Calculated properties

| Formula | Symmetry | System | Method | Remark | Result | lab value |
|---|---|---|---|---|---|---|
| Fe$_{5}$Hf | F-43m, no. 216 | - | DFT (PBEsol) | - | net magnetization 1.67 μB/atom | - |
| InCdPS | R3m, no. 160 | -2.4% [0001] uniaxial strain | DFT (r2SCAN) | - | strain energy per atom 4.342 meV atom⁻¹; longitudinal stress in uniaxial tension (+) or compression (−) -2.170 GPa | - |
| TlLiS | P3m1, no. 156 | +1.12% [0001]/[1-100] shear strain | DFT (PBEsol) | - | static dielectric constant ε$_{0}$ 15.4 | - |
| BiSb3O2Se4 | Cm | - | hybrid DFT (HSE06) | doubtful: it includes the strain energy of another functional's geometry | ΔE$_{mix}$ vs. Cmc21 Bi$_{2}$OSe$_{2}$ and Cmc21 Sb$_{2}$OSe$_{2}$ 6.426 meV atom⁻¹ | - |
| rock-salt PbS | - | +0.5% [110] uniaxial strain | hybrid DFT (HSE06) | - | atomic volume 26.6 A^3/atom | unstrained PbS (Fm-3m): volume = 26.15 Å³/atom (diffraction) |
| HfVTi2N4 | I4/mmm | - | DFT (r2SCAN) | not the ground state; doubtful | atomic volume 9.9 A^3/atom | - |
| Zn$_{2}$Mg$_{2}$S$_{3}$Te | P3m1, no. 156 | - | DFT-LDA | - | frequency of the lowest Γ-point optical mode (negative values denote imaginary frequencies) 36.07 cm-1 | - |
| Ga$_{2}$Ti$_{4}$VTa | I4/mmm, no. 139 | (001) in-plane biaxial strain of +2%, no out-of-plane cell relaxation | DFT (r2SCAN) | - | frequency of the lowest Γ-point optical mode (negative values denote imaginary frequencies) 87.68 cm-1 | - |
| LuNa$_{3}$Br$_{6}$ | R3, no. 146 | - | hybrid DFT (HSE06) | - | computed bandgap energy 5.64 eV | - |
| InPd | Pm-3m, no. 221 | -1.6% [110] uniaxial strain | mBEEF | - | density of states within about 0.2 eV of the Fermi energy 0.305 states/eV per atom; avg. Fermi velocity v$_{F}$ 11.27 10⁵ m/s; strain energy per atom 1.220 meV atom⁻¹; longitudinal stress in uniaxial tension (+) or compression (−) -1.665 GPa | - |
| Al$_{5}$CuRh$_{4}$ | P-6m2, no. 187 | - | DFT (r2SCAN) | - | density ρ 7.295 g/cc; average nearest-neighbour interatomic distance 2.543 Å; unit-cell parameter a 2.881 Å; unit cell dimension c 19.32 Å; average Rh-site bond length (12 nearest neighbors) 2.711 Å | - |
| SnF$_{3}$ | Fm-3m, no. 225 | - | DFT (r2SCAN) | without LO-TO splitting | highest phonon wavenumber at q = 0 (without LO–TO splitting) 566 cm-1 | - |
| orthorhombic Cu$_{2}$GeSe$_{3}$ | Imm2, no. 44 | +0.5% (001) biaxial strain | DFT (PBEsol) | - | density of states within about 0.2 eV of the Fermi energy 0.156 states/eV per atom; strain energy per atom 0.264 meV atom⁻¹; average of the two in-plane principal stresses (tension taken as positive) 0.378 GPa | - |
| Pb$_{2}$Ir | Fm-3m, no. 225 | - | LDA (VWN) | - | density of states within about 0.4 eV of the Fermi energy 0.488 states/eV per atom | - |
| Ga5AlN5As | P3m1 | - | PET-MAD-S 1.6 (machine-learned potential) | - | atomic volume 12.8 A^3/atom | - |
| CsGeSbBr$_{6}$ | P312, no. 149 | - | PBEsol+D3(BJ) | - | average high-frequency dielectric constant 3.851; polarization-averaged long-wavelength refractive index 1.962; refractive index difference n$_{e}$ − n$_{o}$ -0.326 | - |